Computed values

| Compound | Symmetry | Case | Method | Remark | V/N [Å³ per atom] | expt. |
|---|---|---|---|---|---|---|
| TaP | I41md | - | r²SCAN | - | 15.7 | - |
| Ni2CuAl | P4/mmm, no. 123 | - | EAM (force field) | doubtful: it relaxed to a cell whose proportions differ from the given one's by over 8% | 12.5 | - |
| Pt2Si | Immm, no. 71 | - | r²SCAN | - | 14.4 | Pt2Si (I4/mmm): volume 15.49 Å³/atom (diffraction) |
| NaAg3SiSe4 | P-43m | - | MS1 | - | 29.6 | - |
| CdAlAsSe | R3m, no. 160 | - | r²SCAN | - | 25.4 | - |
| Ti4SnS5Se5 | P3m1, no. 156 | - | rVV10 | - | 22.0 | - |
| rutile-type RuO2 | - | - | GFN1-xTB (tight binding) | - | 10.6 | volume 10.46 Å³/atom (diffraction) |
| TaAu5 | P4/mmm, no. 123 | - | WC | - | 17.4 | - |
| CuHgAs | P63mc | - | HSEsol | doubtful: it relaxed to a cell whose proportions differ from the given one's by over 8% | 20.7 | - |
| Li2GeSSe2 | Imm2, no. 44 | - | PET-MAD-S 1.6 (machine-learned potential) | - | 22.3 | - |
| beta-cristobalite-type GeO2 | I-42d, no. 122 | +1% isotropic strain within the (001) plane | PBEsol+D3 | - | 15.2 | unstrained GeO2 (P42/mnm): volume 9.26 Å³/atom (diffraction) |
| PbSi3Ge4 | R3m, no. 160 | -0.75% isotropic strain within the (0001) plane | GGA-PBEsol | - | 23.2 | - |
| Al4GaNPAs3 | Cm, no. 8 | - | r²SCAN | - | 19.5 | - |
| Cd3HgS2Te2 | P3m1 | - | HSE | - | 30.3 | - |
| Ta5Mo3 | Cmmm, no. 65 | - | MS0 | - | 16.7 | - |
| GdIr2Si2 | I4/mmm | +2% biaxial strain in the (001) plane | PET-OMat-S (machine-learned potential) | - | 17.3 | - |